[AM05] InB2AlP4 (space group No. 38), -1% uniaxial strain along [001]: CBM effective mass = 0.56 m₀
[r2SCAN+D3(BJ)] TaMoS2Se2 (space group P-6m2) (remark: without LO-TO splitting): ω_max(Γ) = 400 cm^-1
[PBEsol+D3(BJ)] alpha-mercury diiodide: volume per atom = 37 Å³ per atom [expt.: volume = 39.46 Å³/atom (diffraction)]
[PBE+D3] Ca2PbSnF8 (space group No. 99): calculated bandgap = 3.4 eV
[r²SCAN] YAl3O6 (space group No. 146): a-axis lattice constant = 5.019 Å, c-axis lattice parameter = 13.18 Å, volumetric mass density = 4.606 g cm⁻³, ⟨dNN⟩ = 1.903 Å, minimum first-shell distance around Al = 1.850 Å, distance from Al to its farthest first-shell neighbor = 1.974 Å
[GGA-PBE] LaZnPO (space group No. 129): calculated lowest direct bandgap = 0.636 eV [expt.: band gap = 1.5 eV (approximate)]
[GGA-PBEsol] LuGaO3 (space group P63/mmc), -0.5% biaxial strain in the (0001) plane: elastic strain energy = 0.499 meV per atom, mean biaxial stress (tension positive) = -1.218 GPa
[rSCAN] NiSc (space group No. 221), on the lattice of NiTi: density of states N(E) averaged over approximately EF ± 0.2 eV = 0.544 states/eV per atom, ⟨vF⟩ = 6.958 10⁵ m/s, maximum site-projected spin moment = 0.000 μ_B